Calculated properties

Q: What does DFT-PBE give for orthorhombic AlNi2As in Pmc2_1?
A: The mean atomic volume is 14 Å³/atom.

Q: What does SevenNet-l3i5 (machine-learned potential) give for cubic CSiO4 in F-43m?
A: The mean atomic volume is 13 Å³/atom.

Q: What does PET-OMAD-S (machine-learned potential) give for hexagonal IrMn3 in P6_3/mmc?
A: The mean atomic volume is 11 Å³/atom.

Task: estimate the DFT-PBE result for trigonal ZrAl4C4 in P-3m1 (uniaxially strained by +1% along [1-100]).
Answer: mean atomic volume 12 Å³/atom

Q: What does MACE-MPA-0 (machine-learned potential) give for monoclinic Mo2Nb2Ta2C3 in C2/m (-1.5% (001) biaxial strain)?
A: The mean atomic volume is 13 Å³/atom.

Task: estimate the MACE-MPA-0 (machine-learned potential) result for orthorhombic Ga3InN3Sb in Pmm2 (uniaxially strained by -0.8% along [100]).
Answer: mean atomic volume 16 Å³/atom

Task: estimate the DFT-PBEsol result for tetragonal SiO2 in I4/mmm (uniaxially strained by -3% along [100]).
Answer: mean atomic volume 17 Å³/atom
In the lab, unstrained SiO2 (P3121) shows a volume of 12.58 Å³/atom (diffraction).

Task: estimate the DFT-PBE result for rhombohedral Al2RuScO6 in R3.
Answer: mean atomic volume 10 Å³/atom

Task: estimate the DFT (LDA) result for Y2InN3 in P-3m1 (+2% uniaxial strain along [0001]).
Answer: mean atomic volume 14 Å³/atom

Q: What does PET-OMAD-S (machine-learned potential) give for SnSiGe2 in P3m1 (P3m1 order with 17% unlike pairs)?
A: The mean atomic volume is 25 Å³/atom.

Task: estimate the DFT-PBE result for orthorhombic ordered AgCaSb0.5As0.5 in Pmm2.
Answer: mean atomic volume 25 Å³/atom

Q: What does DFT-PBE give for cubic TiSrO3 (+1.5% (001) biaxial strain)?
A: The mean atomic volume is 12 Å³/atom.
In the lab, unstrained TiSrO3 (Pm-3m) shows a volume of 11.91 Å³/atom (diffraction).

Q: What does DFT (LDA) give for monoclinic ordered Cd0.625Hg0.375Te in Pm (Pm-type order, 46% pairs of dissimilar atoms)?
A: The mean atomic volume is 33 Å³/atom.

Task: estimate the rigid-ion Morse (force field) result for Sr3ZrTi2O9 in P4/mmm (-1% biaxial strain in the (110) plane).
Answer: mean atomic volume 13 Å³/atom

Q: What does DFT-PBE give for hexagonal CuNiZr in P-62m?
A: The mean atomic volume is 15 Å³/atom.

Q: What does PET-MAD-S 1.6 (machine-learned potential) give for hexagonal WN in P6_3mc (-2.4% (0001) biaxial strain)?
A: The mean atomic volume is 12 Å³/atom.
Experiment gives unstrained WN (P-6m2) a volume of 10.23 Å³/atom (diffraction).

Q: What does PET-MAD-S 1.6 (machine-learned potential) give for Cu2O in Pn-3m (+1.5% uniaxial strain along [111])?
A: The mean atomic volume is 13 Å³/atom.
In the lab, unstrained Cu2O (Pn-3m) shows a volume of 12.97 Å³/atom (diffraction).

Task: estimate the BLYP result for tetragonal HfGeO4 in P-4m2.
Answer: mean atomic volume 11 Å³/atom
In experiments on HfGeO4 (I41/a), the volume is 10.34 Å³/atom (diffraction).

Task: estimate the DFT (LDA) result for rhombohedral AlScO3 in R3c (at 2 GPa).
Answer: mean atomic volume 9 Å³/atom
In experiments on AlScO3 (Pnma) at ambient pressure, the volume is 9.30 Å³/atom (293 K, diffraction).

Q: What does DFT (r2SCAN) give for SrGaSi2 in P4/mmm (at 0.5 GPa)?
A: The mean atomic volume is 21 Å³/atom.

Q: What does PET-OMat-S (machine-learned potential) give for rhombohedral ordered InTe0.5S0.5 in R-3m?
A: The mean atomic volume is 27 Å³/atom.

Q: What does PET-MAD-S 1.6 (machine-learned potential) give for argutite (GeO2) (+0.5% (001) biaxial strain)?
A: The mean atomic volume is 9 Å³/atom.
Experimentally, unstrained GeO2 (P42/mnm) has a volume of 9.21 Å³/atom (diffraction).

Task: estimate the PBE+D4 result for rhombohedral Hg2NBr in R3m (at 8 GPa).
Answer: mean atomic volume 21 Å³/atom

Task: estimate the DFT-PBEsol result for tetragonal Sb in I4_1/amd.
Answer: mean atomic volume 28 Å³/atom
Experimentally, Sb (R-3m) has a volume of 29.96 Å³/atom (4 K, diffraction).

Q: What does DFT-PBE give for rhombohedral BePbS2 in R-3m?
A: The mean atomic volume is 19 Å³/atom.

Task: estimate the PET-OMat-S (machine-learned potential) result for rhombohedral ordered TiAl0.5Ga0.5O3 in R3 (+1.5% (0001) biaxial strain).
Answer: mean atomic volume 10 Å³/atom

Task: estimate the DFT-PBEsol result for tetragonal PdSe in P4_2/m.
Answer: mean atomic volume 19 Å³/atom
In the lab, PdSe (P42/mbc) shows a volume of 19.50 Å³/atom (153 K, diffraction).

Q: What does PET-MAD-S 1.6+D3(BJ) (machine-learned potential) give for rock-salt CsCl in Fm-3m (at 1 GPa)?
A: The mean atomic volume is 39 Å³/atom.
As measured, CsCl (Fm-3m) at ambient pressure has a volume of 43.24 Å³/atom (diffraction).

Task: estimate the WC result for Ti2CSn MAX phase in P63/mmc.
Answer: mean atomic volume 15 Å³/atom

Q: What does r²SCAN+D3(BJ)-ATM give for monoclinic B6N5P in Cm (+2% (010) biaxial strain)?
A: The mean atomic volume is 7 Å³/atom.

Q: What does PBE+D3(BJ) give for trigonal ordered In0.75Ga0.25Se0.75S0.25 in P3m1 (uniaxially strained by +0.8% along [11-20])?
A: The mean atomic volume is 27 Å³/atom.

Q: What does vdW-DF2 give for rock-salt HfC in Fm-3m?
A: The mean atomic volume is 13 Å³/atom.